Calculated properties

When UAuCu4 in F-43m is calculated with PBEsol (remark: not the ground state), the cell parameter a is 7.020 angstrom, the volumetric mass density is 13.23 g/cm³ and the average nearest-neighbor distance is 2.613 angstrom. In the lab, it shows a = 7.079 Å (AuBe5 type, annealed 8 days at 727 C, X-ray diffraction). When C6H6IP in P21/m (-0.8% uniaxial strain parallel to [010]) is calculated with optB88-vdW, the direction-averaged hole mass m_h (harmonic mean) is 2.538 m₀. When SrV2O4 in Cmcm is calculated with optPBE-vdW, the magnetic moment per atom is 0.55 μB/atom. We ran PET-OMAD-S (machine-learned potential) on Y2Ge2Te7 in C2/m (remark: without LO-TO splitting) and found that its highest phonon wavenumber at q = 0 (without LO–TO splitting) is 223 cm^-1. We ran r²SCAN on Nb2TiTa2C5 in R3m (remark: doubtful) and found that its DOS within ~0.2 eV of E_F is 0.297 states/eV per atom. We ran r2SCAN+SOC on A15 V3Sn in Pm-3n (-0.5% biaxial strain in the (111) plane) and found that its computed band gap is 0.00 eV. In experiments on unstrained V3Sn (Pm-3n), the band gap is 0 eV (a metal, no gap). We ran r2SCAN+rVV10 on MoTlOCl4 in C2 and found that its cell volume per atom is 23.4 Å^3/atom. We ran r²SCAN on MgCdY6In4 in P4/mmm (remark: without LO-TO splitting) and found that its highest phonon wavenumber at q = 0 (without LO–TO splitting) is 235 cm^-1. We ran LDA on Ca2GeS3 in C2/c and found that its B_0 is 64 GPa. When La2Ni2O7 in Fd-3m is calculated with BEEF-vdW, the cell volume per atom is 12.7 Å^3/atom. We ran r²SCAN on In3Ga2As3Sb2 in Imm2 and found that its cell parameter a is 4.322 angstrom, its unit-cell parameter b is 4.339 angstrom, its cell parameter along the c axis is 30.56 angstrom, its volumetric mass density is 5.518 g/cm³ and its average nearest-neighbor distance is 2.615 angstrom. When Sn2HfPbO6 in R3 is calculated with r2SCAN+rVV10, the electron band mass is 1.72 m₀. When In3Te4 in R-3m (+3% uniaxial strain parallel to [0001]) is calculated with r2SCAN+D3(BJ), the cell volume per atom is 31.7 Å^3/atom. When MgZn7O8 in Cm (+0.8% (100) biaxial strain) is calculated with PBEsol, the computed band gap is 0.95 eV. When AgZnAs in P63mc is calculated with WC, the cell volume per atom is 19.8 Å^3/atom. When PbMg5S6 in P3m1 is calculated with PBEsol, the volumetric mass density is 2.986 g/cm³, the average nearest-neighbor distance is 2.475 angstrom, the cell parameter a is 4.029 angstrom, the cell parameter along the c axis is 20.61 angstrom and the ⟨d_NN⟩ (Mg site, 4-fold coordination) is 2.454 angstrom. When EuPd3B in Pm-3m is calculated with PBEsol+U, the DOS within ~0.2 eV of E_F is 0.800 states/eV per atom, the spin polarisation of the electronic states near the Fermi level is 7.21 % and the largest atomic spin magnetic moment is 6.718 Bohr magnetons. We ran PBE+U on Rb4NiCo2O6 in P-1 and found that its largest atomic spin magnetic moment is 1.830 Bohr magnetons. When CaMgC2N4 in R-3m is calculated with mBEEF, the electron band mass is 0.85 m₀. When SrB2PtO6 in R-3 (-3.6% (0001) biaxial strain) is calculated with PBEsol, the computed lowest direct bandgap is 2.647 eV. We ran LDA on CrPt5 in P4/mmm (+1% (001) biaxial strain) (remark: doubtful) and found that its largest atomic spin magnetic moment is 0.002 Bohr magnetons. When BaZrO3 in Pm-3m (keeping the BaNpO3 lattice) is calculated with r²SCAN, the B_0 is 85 GPa. When SrCuGa in P63/mmc is calculated with HSE06 (remark: without LO-TO splitting), the highest phonon wavenumber at q = 0 (without LO–TO splitting) is 166 cm^-1. When Co3CuPtNi3 in Fmmm is calculated with r²SCAN, the E_form is -0.01 eV/atom. When V2CO in P63/mmc is calculated with PET-MAD-S 1.6 (machine-learned potential), the G_H is 78.74 GPa, the VRH Young's modulus is 212.9 GPa, the elastic modulus C11 is 325.5 GPa, the elastic modulus C12 is 181.2 GPa, the elastic modulus C13 is 196.1 GPa and the elastic modulus C33 is 359.4 GPa. We ran GW (G0W0@HSE06) on Ge2H6O2S in Cmcm and found that its computed lowest direct bandgap is 5.822 eV. When Zr2Pt2GaAl in P-6m2 is calculated with PBEsol, the cell volume per atom is 16.8 Å^3/atom. When WMoSSe3 in Pm is calculated with rev-vdW-DF2, the computed lowest direct bandgap is 1.169 eV. We ran r²SCAN on Re2Ag in Fmmm and found that its cell volume per atom is 15.8 Å^3/atom. When CoSc2O in R-3m (-2% uniaxial strain parallel to [0001]) is calculated with r2SCAN+rVV10, the cell volume per atom is 13.3 Å^3/atom. We ran PBEsol on Pb4BiSbBr2 in P-1 and found that its DOS within ~0.4 eV of E_F is 0.277 states/eV per atom and its relative energy vs. P2/m ordering is 54.13 meV atom⁻¹. We ran vdW-DF-cx on TiNiCl6 in P-31m and found that its E_form is -1.58 eV/atom.